First-principles data

1. monoclinic Ba2Sc2O5 (C2/m): r2SCAN energy of formation -3.4 eV per atom
2. orthorhombic CsHg2 (Imma): LDA energy of formation -0.3 eV per atom
3. tetragonal Na2CdGeSe4 (I-42m): vdW-DF3-opt1 energy of formation -0.7 eV per atom
4. TiCrC2 (R3m): RPA@r2SCAN energy of formation -0.4 eV per atom
5. Cr3VCN (Imm2): r2SCAN energy of formation -0.2 eV per atom
6. tetragonal Nb2CrZn (P4/mmm): PET-OMat-S (machine-learned potential) energy of formation 0.0 eV per atom
7. tetragonal LaCuNiP2 (I-4m2): HSE06 (remark: doubtful: it relaxed to a cell whose proportions differ from the given one's by over 8%) energy of formation -0.9 eV per atom
8. monoclinic Sc2Ti4O11 (C2/m): AM05 (remark: doubtful: it includes the strain energy of another functional's geometry) energy of formation -3.2 eV per atom
9. alpha-PbO2-type GeO2 (Pbcn): RPA@r2SCAN (remark: doubtful: it includes the strain energy of another functional's geometry) energy of formation -1.8 eV per atom [observed: GeO2 (phase not stated): formation enthalpy = -558 kJ/mol, or -1.93 eV/atom (298 K)]
10. rhombohedral LaCoO3: r2SCAN+rVV10 energy of formation -2.6 eV per atom [observed: formation enthalpy = -1232 kJ/mol (powder, 298.15 K, acid solution calorimetry)]
11. tetragonal HfNi4Al3 (P4/mmm): r2SCAN energy of formation -0.6 eV per atom
12. LaHI2 (P63/mmc): HSE06+D3(BJ) (remark: doubtful: it includes the strain energy of another functional's geometry) energy of formation -1.7 eV per atom